When a 2D sheet of Cr$_{2}$SSi$_{2}$Te$_{5}$ is calculated with PBE (remark: doubtful), the ionization potential is 5.2 eV.
We ran LDA on the (11-20) surface plane of AgGaSeTe in P3m1, trigonal (3.8 Å thick film) (remark: doubtful: the cells may differ in a second way, such as a distortion that only some of them made, so their differences needn't come from the stated change) and found that its ionization potential is 5.9 eV.
We ran PBE on the (001) surface of TiGe2O6 in C2 (11.7 Å film) and found that its ionization potential is 8.4 eV.
When the (11-20) surface of Be3ZnS2Te2 in R3m (5.8 Å film) is calculated with r²SCAN, the ionization potential is 5.9 eV.
When a 2D sheet of BiSbSnTe$_{4}$ in R3m, rhombohedral (2 ML) is calculated with LDA, the ionization potential is 4.9 eV.
We ran HSE06@PBE on the (1 1 0) surface plane of HfS$_{4}$Sn in Imma, orthorhombic (5.1 Å thick film) and found that its ionization potential is 6.6 eV.
We ran r²SCAN on the (11-20) surface plane of Ge$_{2}$SbV in R3m, rhombohedral (3.6 Å thick film) and found that its ionization potential is 4.9 eV.
When the (1 0 0) surface plane of SSeSn$_{2}$ in Pmn2$_{1}$, orthorhombic (8.2 Å thick film) is calculated with PBE, the ionization potential is 5.0 eV.
We ran HSE06@PBE on the (11-20) surface of MgSiN2 in R3m (4.6 Å film) and found that its ionization potential is 6.0 eV.
When a sheet of BiSbSTe2 in R3m (3 layers) is calculated with optB88-vdW (remark: doubtful), the ionization potential is 4.2 eV.
When the (11-20) surface plane of C$_{2}$PTa in R3m, rhombohedral (6.1 Å thick film) is calculated with PBEsol, the ionization potential is 4.0 eV.
We ran PBE on the (0 0 1) surface plane of cristobalite-type GeO$_{2}$ in P4$_{1}$2$_{1}$2, tetragonal (7.3 Å thick film) and found that its ionization potential is 8.1 eV.
We ran r²SCAN on the (1 1 0) surface plane of antifluorite Na$_{2}$Se in Fm-3m, cubic (4.8 Å thick film) and found that its ionization potential is 4.6 eV.
When a 2D sheet of GaInSe$_{2}$ in P3m1, trigonal (number of layers: 1) is calculated with PBE0@PBE (remark: doubtful), the ionization potential is 6.8 eV.
We ran LDA on the (010) surface of Mg3Zn2O5 in Immm (6.4 Å film) and found that its ionization potential is 5.3 eV.
When the (0 1 0) surface plane of Ge$_{2}$SiSn in Fmm2, orthorhombic (14.8 Å film with H-terminated surfaces) is calculated with PBE+D3, the ionization potential is 4.4 eV.
When the (10-10) surface of wurtzite GaN in P63mc (5.6 Å film) is calculated with HSE06@PBE, the ionization potential is 6.6 eV. When GaN (P63mc) is measured, the ionisation energy is 7.5 eV (p-type; sum of electron affinity and band gap).
When a 2D sheet of Hf$_{3}$S$_{5}$Se is calculated with PBE, the ionization potential is 6.2 eV.
We ran rVV10 on a 2D sheet of Hf$_{2}$S$_{5}$Se$_{3}$Sn$_{2}$ in Cm, monoclinic (number of layers: 1) (remark: doubtful) and found that its ionization potential is 6.4 eV.
When a 2D sheet of HfSSe in P3m1, trigonal (number of layers: 1) is calculated with HSE06@PBE, the ionization potential is 6.2 eV.
When a 2D sheet of Al$_{4}$In$_{2}$Se$_{3}$Te$_{3}$ is calculated with PBE (remark: doubtful), the ionization potential is 5.4 eV.
We ran PBEsol on the (1 1 0) surface plane of chalcopyrite As$_{2}$CdGe (4.2 Å thick film) and found that its ionization potential is 5.4 eV.
When the (1 0 0) surface plane of AlAsGa$_{2}$P$_{2}$ in I-4m2, tetragonal (5.9 Å thick film) is calculated with PBEsol, the ionization potential is 5.3 eV.
We ran PBE+D3(BJ) on a 2D sheet of S$_{2}$W in P6$_{3}$/mmc, hexagonal (number of layers: 1) and found that its ionization potential is 5.7 eV. Experiment gives S2W (R3m) an ionisation energy of 5.74 eV (film, 1 layer).